DFT results

We ran r2SCAN0 on La substituting for Zr in ZrNbO4F in P2221 (1 in 4) (remark: doubtful: the result may have an error that comes from the set-up or the analysis) and found that its calculated widest gap near the Fermi level is 4.998 eV.

We ran HSE on a neutral vacancy on the phosphorus sublattice (V_P) (site 5 of 5) in In4Ga2P5As in Pm (24 atoms/cell) and found that its calculated widest gap near the Fermi level is 0.533 eV and its calculated gap between filled and empty levels is 0.000 eV.

We ran HSE on a neutral sulfur antisite on the germanium site (S_Ge) in CuCrGeS4 in C2/m (28 atoms/cell) and found that its calculated widest gap near the Fermi level is 0.954 eV, its calculated gap between filled and empty levels is 0.954 eV, its net spin moment of the cell is 0.000 μB and its largest spin moment on one atom is 2.861 μB.

When a platinum atom occupying a tantalum lattice site (Pt_Ta) in wolframite InTaO4 in P2/c (doped with 12.5% platinum) is calculated with HSE, the calculated widest gap near the Fermi level is 2.505 eV, the calculated gap between filled and empty levels is 1.354 eV, the net spin moment of the cell is 1 μB and the largest spin moment on one atom is 0.350 μB.

We ran DD-r2SCANH on N substituting for O in Li6UO6 in R-3m (1 in 24) (remark: doubtful) and found that its calculated widest gap near the Fermi level is 3.901 eV.

When a gold atom occupying a molybdenum lattice site (Au_Mo) in scheelite-type BaMoO4 in I41/a (1 in every 4 substituted) is calculated with GW (G0W0 from r2SCAN), the calculated widest gap near the Fermi level is 1.978 eV and the calculated gap between filled and empty levels is 1.471 eV. As measured, undoped BaMoO4 (scheelite, I41/a) has an optical gap of 4.3 eV (powder, solid-state synthesis at 900 C, crystallite size 154 nm, UV-Vis absorption).

We ran HSE on Te substituting for Ge in rutile GeO2 in P42/mnm (1 in 16) and found that its calculated widest gap near the Fermi level is 1.980 eV and its calculated gap between filled and empty levels is 1.980 eV. Measurements on undoped GeO2 (rutile, P42/mnm) find a band gap of 4.68 eV (10 K, optical absorption).

When a neutral vacancy on the oxygen sublattice (V_O) (site 1 of 6) in BaLaZnNbO6 in P1 (40 atoms/cell) is calculated with DD-RSH-CAM+SOC, the calculated widest gap near the Fermi level is 3.183 eV and the calculated gap between filled and empty levels is 3.183 eV.

When an arsenic atom occupying a sulfur lattice site (As_S) (site 2 of 2) in ordered AgInS1.5Te0.5 in C2 (1 in every 12 substituted) is calculated with r²SCAN (remark: doubtful), the calculated widest gap near the Fermi level is 0.281 eV.

When Se substituting for Mg in MgO in Fm-3m (1 in 27) is calculated with GGA-PBEsol, the calculated widest gap near the Fermi level is 2.098 eV and the calculated gap between filled and empty levels is 0.674 eV. Experimentally, undoped MgO (Fm-3m) has a band gap of 8.0 eV (probably optical gap).

When a neutral Li interstitial in ZrSnPt2S8 in P3m1 (36-atom cell) is calculated with HSE, the calculated widest gap near the Fermi level is 0.557 eV and the calculated gap between filled and empty levels is 0.000 eV.

When a hydrogen atom occupying an oxygen lattice site (H_O) (3-fold site) in monoclinic ZnWO4 (1 in every 16 substituted) is calculated with HSE, the calculated widest gap near the Fermi level is 2.902 eV, the calculated gap between filled and empty levels is 1.426 eV, the net spin moment of the cell is 1 μB and the largest spin moment on one atom is 0.415 μB.

When SrNi4O8 in R-3m is calculated with HSE, the calculated widest gap near the Fermi level is 1.403 eV, the calculated gap between filled and empty levels is 1.403 eV and the largest spin moment on one atom is 1.728 μB.

When a neutral As-on-Al antisite (site 1 of 5) in GaAl5As5Sb in P3m1 (48-atom cell) is calculated with DD-RSH-CAM, the calculated widest gap near the Fermi level is 0.541 eV, the calculated gap between filled and empty levels is 0.541 eV, the net spin moment of the cell is 0.000 μB and the largest spin moment on one atom is 0.000 μB.

When a neutral vacancy on the germanium sublattice (V_Ge) in IrGeP in Pmn21 (24 atoms/cell) is calculated with HSE, the calculated widest gap near the Fermi level is 0.599 eV and the calculated gap between filled and empty levels is 0.599 eV.

When a barium atom occupying a strontium lattice site (Ba_Sr) in SrCaZnP2 in Cmc21 (1 in every 6 substituted) is calculated with DD-RSH-CAM, the calculated widest gap near the Fermi level is 1.569 eV and the calculated gap between filled and empty levels is 1.569 eV.

We ran r2SCAN-L on a bismuth atom occupying a tellurium lattice site (Bi_Te) (next to 4 Hg) in ordered Mg0.2Cd0.4Hg0.4Te in F222 (1 in every 15 substituted) and found that its calculated widest gap near the Fermi level is 0.288 eV and its calculated gap between filled and empty levels is 0.000 eV.

We ran WC on cubic ZnO2 and found that its calculated widest gap near the Fermi level is 2.256 eV and its calculated gap between filled and empty levels is 2.256 eV. In the lab, ZnO2 (Pa-3) shows a band gap of 4.6 eV (nanostructure, optical absorption).

When a beryllium atom occupying a magnesium lattice site (Be_Mg) in MgO2 in Pa-3 (1 in every 16 substituted) is calculated with optB88-vdW, the calculated widest gap near the Fermi level is 4.260 eV and the calculated gap between filled and empty levels is 4.260 eV. When MgO2 (Pa-3) is measured, the optical gap is 4.41 eV (nanostructure, UV-Vis absorption).

When ScAgZrS4 in Imma is calculated with DD-r2SCANH, the calculated widest gap near the Fermi level is 1.521 eV and the calculated gap between filled and empty levels is 1.521 eV.

When a manganese atom occupying a bismuth lattice site (Mn_Bi) in ordered BiSbSe0.5Te2.5 in C2/m (1 in every 6 substituted) is calculated with B1WC (remark: doubtful: the moment doesn't fit the electron count, so bands are partly filled on this k-mesh), the calculated widest gap near the Fermi level is 0.573 eV, the calculated gap between filled and empty levels is 0.000 eV, the net spin moment of the cell is 4.481 μB and the largest spin moment on one atom is 4.310 μB.

We ran GFN1-xTB (tight binding) on ordered Ge0.75Si0.25 in C2 and found that its calculated widest gap near the Fermi level is 0.624 eV and its calculated gap between filled and empty levels is 0.624 eV.

We ran HSE on BeZnTe2 in Pmc21 and found that its calculated widest gap near the Fermi level is 2.401 eV and its calculated gap between filled and empty levels is 2.401 eV.

When a gallium atom occupying a zinc lattice site (Ga_Zn) (site 2 of 2) in MgBe2Zn2S5 in R3m (1 in every 6 substituted) is calculated with DD-r2SCANH (remark: doubtful: the run may have ended in a false, metastable or unconverged electronic or spin state), the calculated widest gap near the Fermi level is 2.959 eV, the calculated gap between filled and empty levels is 0.000 eV, the net spin moment of the cell is 0.500 μB and the largest spin moment on one atom is 0.164 μB.